First-principles data

crystal & symmetry & case & theory & remark & result & experimental value \\
\hline
Cs2TlMnF6 & R-3m & - & PBE+U & - & enthalpy of formation -2.73 eV per atom & - \\
YVN2Br2 & R3m & - & PET-OMAD-S+D3(BJ) (machine-learned potential) & - & enthalpy of formation -1.35 eV per atom & - \\
La2FeTiS6 & Fm-3m & - & r2SCAN & - & cell volume per atom 19.6 Å³/atom & - \\
InN & F-43m & - & PET-MAD-S 1.6 (machine-learned potential) & - & cell volume per atom 15.6 Å³/atom & InN (P63mc): volume = 15.39 Å³/atom (diffraction) \\
In5Sb4As & R3m & - & PBE+D3(BJ) & doubtful & N(E) within ~0.2 eV of EF 0.035 states/eV per atom & - \\
KBiHf2O6 & Pmm2 & - & PBE0@PBE & - & computed electronic band gap 5.43 eV & - \\
In2GaAlP4 & P3m1 & - & HSE06@PBE & - & computed Eg^dir 1.393 eV & - \\
Cr6AlSi & Pm-3 & - & LDA & doubtful: it includes the strain energy of another functional's geometry & enthalpy of formation -0.22 eV per atom & - \\
rock-salt TaC & Fm-3m & -3% (001) biaxial strain & r2SCAN+rVV10 & - & lowest q = 0 optical phonon frequency ν_opt (minus sign if imaginary) 495.0 cm-1 & - \\
Hf3SnSe2S6 & - & atomically thin sheet, isotropic in-plane strain of +3% & PBE & - & WF 6.48 eV & - \\
MnNi2Ge2 & Cmcm & - & PBE & doubtful & computed electronic band gap 0.00 eV & - \\
AuGaCl4 & Cmmm & - & LDA & doubtful: it includes the strain energy of another functional's geometry & enthalpy of formation -0.78 eV per atom & - \\
InVCSn & P3m1 & - & PBE & - & net magnetic moment μ 0.16 μB per atom & - \\
AlB3P4 & C2/m & - & LDA & doubtful: it includes the strain energy of another functional's geometry & enthalpy of formation 0.03 eV per atom & - \\
AuAg3 & Pm-3m & lattice fixed to that of AuZn3 & LAK & - & computed electronic band gap 0.00 eV & - \\
MnCoNi2 & Pmmm & - & PBE & - & D_calc 8.544 g cm⁻³; mean NN distance 2.479 Å; lattice constant a 2.512 Å; unit cell dimension b 3.556 Å; unit cell dimension c 5.031 Å; average of the 12 shortest interatomic distances from the Ni site 2.514 Å & - \\
W3MoO12 & P4 & +2% biaxial strain in the (001) plane, other dimensions held & PBEsol & - & strain energy per atom 2.945 meV atom⁻¹; average in-plane stress (σxx + σyy)/2 (tensile > 0) 2.518 GPa & - \\
hexagonal Ni2In & P63/mmc & P = 1.5 GPa & r2SCAN & doubtful: the average over energy may be far from the value at the Fermi level itself, and can even change the other way & N(E) within ~0.2 eV of EF 0.644 states/eV per atom & - \\
V3PdHg8 & P4/mmm & - & PBE & - & D_calc 12.81 g cm⁻³; mean NN distance 2.996 Å; lattice constant a 4.332 Å; unit cell dimension c 12.88 Å; average of the 12 shortest interatomic distances from the Hg site 3.065 Å & - \\
V2MoRu & Fm-3m & P = 3 GPa & MACE-MPA-0 (machine-learned potential) & - & lowest q = 0 optical phonon frequency ν_opt (minus sign if imaginary) 192.0 cm-1 & - \\
Cs2AgInCl6 double perovskite & Fm-3m & -1% [111] uniaxial strain & PBEsol & doubtful & direction-averaged hole mass mh (harmonic mean) 0.614 m_0 & - \\
Ag4CTe6O & P-62m & - & SevenNet-0 (machine-learned potential) & - & cell volume per atom 25.5 Å³/atom & - \\
KGeAsBr2 & P-6m2 & at 1.5 GPa & PET-MAD-S 1.6 (machine-learned potential) & - & cell volume per atom 29.9 Å³/atom & - \\
BiRu2AsO6 & R3 & P = 12 GPa & MACE-MPA-0 (machine-learned potential) & - & cell volume per atom 11.1 Å³/atom & - \\
ZrV2N3 & I4/mmm & - & optB88-vdW & doubtful: it includes the strain energy of another functional's geometry & enthalpy of formation -1.37 eV per atom & - \\
NaCl-type SnTe & - & - & PBEsol & - & speed of sound (longitudinal, polycrystalline) 3.658 km s⁻¹; polycrystalline shear wave velocity 2.155 km s⁻¹; θD from elastic constants 226.0 K & longitudinal speed of sound = 3.23 km/s (298 K), transverse speed of sound = 1838 m/s, Debye temperature = 139 K (high-temperature constant value) \\
RuCoIr2Si8 & P2/m & - & LDA & - & cell volume per atom 14.2 Å³/atom & - \\
CuTe2I & P21/c & [001]–[010] shear strain: +6.75% & r2SCAN+D3(BJ) & - & direction-averaged hole mass mh (harmonic mean) 0.679 m_0; strain energy per atom 6.077 meV atom⁻¹; shear stress 0.917 GPa & - \\
Au3InSn4 & P-3m1 & - & LDA & - & N(E) within ~0.4 eV of EF 0.401 states/eV per atom & - \\
β-Ge3N4 & P63/m & P63 before optimization & WC & - & computed electronic band gap 1.80 eV & - \\
Zr2N2S & Immm & - & revPBE & - & enthalpy of formation -1.71 eV per atom & - \\
MnI2 & C2/m & -1.6% [010] uniaxial strain & LDA & - & largest local spin magnetic moment μ_spin 4.341 μB; direction-averaged hole mass mh (harmonic mean) 0.599 m_0; strain energy per atom 1.341 meV atom⁻¹; uniaxial stress (+ tensile, − compressive) -0.876 GPa & unstrained MnI2 (hexagonal, P-3m1): ordered moment = 4.6 μB (for Mn, neutron diffraction) \\